{"formula": "Li₂In₂GeSe₆", "sg": "Cc", "xc": "HSE06+D3", "lattice parameter along the a axis [Å]": 12.555, "cell parameter along the b axis [Å]": 7.267, "cell length c [Å]": 12.532, "lattice parameter β [deg]": 110.47, "measured": "a = 12.723, b = 7.453, c = 12.67 Å (single crystal, 296 K, single-crystal diffraction, on the paper's own axes)"}
{"formula": "hexagonal HfB₂", "xc": "DFT (LDA)", "lattice parameter along the a axis [Å]": 3.103, "cell length c [Å]": 3.421, "measured": "a = 3.142, c = 3.476 Å (hexagonal)"}
{"formula": "A15 Nb₃Sn", "sg": "Pm-3n", "xc": "r²SCAN+rVV10", "lattice parameter along the a axis [Å]": 5.289, "measured": "a = 5.289 Å (beta-W type, polycrystal, X-ray diffraction)"}
{"formula": "C15b ZrNi₅", "xc": "vdW-DF2", "lattice parameter along the a axis [Å]": 6.868, "measured": "a = 6.71 Å (powder X-ray diffraction)"}